DFT results

tetragonal In2SnS in I-42d, #122; the RPA on the bulk modulus (on r2SCAN's orbitals); bulk modulus by the RPA 47.8 GPa
B2 ScMg in Pm-3m; the RPA on the bulk modulus (on r2SCAN's orbitals); bulk modulus by the RPA 52.6 GPa
K4BaSb2 in R-3m; the RPA on the bulk modulus (on r2SCAN's orbitals); bulk modulus by the RPA 18.5 GPa
delafossite YCuO2 in R-3m; the RPA on the bulk modulus (on r2SCAN's orbitals); bulk modulus by the RPA 124.3 GPa
chalcopyrite ZnSnP2; the RPA on the bulk modulus (on r2SCAN's orbitals); bulk modulus by the RPA 73.3 GPa; vs experiment: bulk modulus 69.4 GPa (chalcopyrite, 298 K)
orthorhombic Ta3GaN in Cmcm, #63; the RPA on the bulk modulus (on r2SCAN's orbitals); bulk modulus by the RPA 245 GPa
tetragonal LaB4 in P4/mbm, #127; the RPA on the bulk modulus (on r2SCAN's orbitals); bulk modulus by the RPA 177 GPa
Heusler MgNi2Sn; the RPA on the bulk modulus (on r2SCAN's orbitals); bulk modulus by the RPA 125.2 GPa
orthorhombic LaAsSe3 in Pna2_1, #33; the RPA on the bulk modulus (on r2SCAN's orbitals); bulk modulus by the RPA 48.3 GPa
tetragonal KLiTe in P4/nmm, #129; the RPA on the bulk modulus (on r2SCAN's orbitals); bulk modulus by the RPA 23.1 GPa
hexagonal CaNi4B in P6/mmm, #191; the RPA on the bulk modulus (on r2SCAN's orbitals); bulk modulus by the RPA 142 GPa
orthorhombic Sc2ZnN in Cmcm, #63; the RPA on the bulk modulus (on r2SCAN's orbitals); bulk modulus by the RPA 113 GPa
Ti8C3N4 in C2/m; the RPA on the bulk modulus (on r2SCAN's orbitals); bulk modulus by the RPA 249 GPa
cubic CsAlO2 in Fd-3m, #227; the RPA on the bulk modulus (on r2SCAN's orbitals); bulk modulus by the RPA 102 GPa
monoclinic Cu2Al2Te3S in C2, #5; the RPA on the bulk modulus (on r2SCAN's orbitals); bulk modulus by the RPA 62.3 GPa
double perovskite Ba2ZnWO6; the RPA on the bulk modulus (on r2SCAN's orbitals); bulk modulus by the RPA 146 GPa
Ca3Sn in Pm-3m; the RPA on the bulk modulus (on r2SCAN's orbitals); bulk modulus by the RPA 33.8 GPa
Zn2ZrO4 in P4322; the RPA on the bulk modulus (on r2SCAN's orbitals); bulk modulus by the RPA 173 GPa
hexagonal AlHf3N2 in P6_3/mmc, #194; the RPA on the bulk modulus (on r2SCAN's orbitals); bulk modulus by the RPA 194 GPa
Hf3ZrN4 in Pm-3m; the RPA on the bulk modulus (on r2SCAN's orbitals); bulk modulus by the RPA 283 GPa
rhombohedral Sc2SeS in R3m, #160; the RPA on the bulk modulus (on r2SCAN's orbitals); bulk modulus by the RPA 98.1 GPa
orthorhombic WB; the RPA on the bulk modulus (on r2SCAN's orbitals); bulk modulus by the RPA 356 GPa; vs experiment: WB (I41/amd): bulk modulus 381 GPa (powder, radial X-ray diffraction in a diamond anvil cell to 36 GPa)
monoclinic NbNi15Sb4 in C2/m, #12; the RPA on the bulk modulus (on r2SCAN's orbitals); bulk modulus by the RPA 190 GPa
tetragonal Zn5SeS4 in I-4m2, #119; the RPA on the bulk modulus (on r2SCAN's orbitals); bulk modulus by the RPA 75.2 GPa
monoclinic CuScSeS in C2/m, #12; the RPA on the bulk modulus (on r2SCAN's orbitals); bulk modulus by the RPA 72.9 GPa
rhombohedral Zn5Se4S in R3m, #160; the RPA on the bulk modulus (on r2SCAN's orbitals); bulk modulus by the RPA 69.6 GPa
Sc3TaN4 in Cmmm; the RPA on the bulk modulus (on r2SCAN's orbitals); bulk modulus by the RPA 247 GPa
Heusler ScPd2Sn in Fm-3m; the RPA on the bulk modulus (on r2SCAN's orbitals); bulk modulus by the RPA 141.6 GPa
ZnGaAlS4 in I-4; the RPA on the bulk modulus (on r2SCAN's orbitals); bulk modulus by the RPA 51.3 GPa
hexagonal Li4MgGe in P6/mmm, #191; the RPA on the bulk modulus (on r2SCAN's orbitals); bulk modulus by the RPA 33.8 GPa
orthorhombic Mo3CoB3 in Cmcm, #63; the RPA on the bulk modulus (on r2SCAN's orbitals); bulk modulus by the RPA 307 GPa
orthorhombic Li8Bi2Te in Immm, #71; the RPA on the bulk modulus (on r2SCAN's orbitals); bulk modulus by the RPA 28.3 GPa